Simulation summary

DD-r²SCANH with spin-orbit coupling predicts that CaBe$_{2}$TeO$_{6}$ in R$\bar{3}$, rhombohedral has a calculated band gap E$_{g}$ of 7.4 eV. r2SCAN gives GdHg$_{3}$Tl$_{2}$ in P6$_{3}$22, hexagonal a calculated band gap E$_{g}$ of 0.0 eV. HSE06 gives MgBeO$_{2}$ in Pna2$_{1}$, orthorhombic a calculated band gap E$_{g}$ of 6.6 eV. DD-r²SCANH predicts that Be$_{4}$OF$_{6}$ in R3, rhombohedral has a calculated band gap E$_{g}$ of 14.7 eV. r2SCAN gives BAsO$_{3}$ in R3, rhombohedral a calculated band gap E$_{g}$ of 5.2 eV. HSE06 gives Cs$_{3}$P$_{11}$ in R32, rhombohedral a calculated band gap E$_{g}$ of 2.7 eV. r²SCAN+rVV10 predicts that SnAs$_{2}$S in Pmn2$_{1}$, orthorhombic has a calculated band gap E$_{g}$ of 0.0 eV. HSE06 with spin-orbit coupling gives Bi$_{2}$MgTe$_{4}$ in R$\bar{3}$m, rhombohedral a calculated band gap E$_{g}$ of 0.3 eV. r2SCAN gives K2MgPdF6 in P4/mmm a calculated band gap E$_{g}$ of 1.6 eV. GW (G0W0 from HSE06) predicts that cubic CsCdBr$_{3}$ (start: HSE06) has a calculated band gap E$_{g}$ of 3.1 eV. In the lab, CsCdBr3 (P63/mmc) shows an optical gap of 4.1 eV (experimental value quoted from earlier work). PBE predicts that CuBe$_{2}$GaS$_{4}$ in Pmn2$_{1}$, orthorhombic has a calculated band gap E$_{g}$ of 2.0 eV. r2SCAN gives K$_{3}$ZrBBr$_{10}$ in R3c, rhombohedral a calculated band gap E$_{g}$ of 3.4 eV.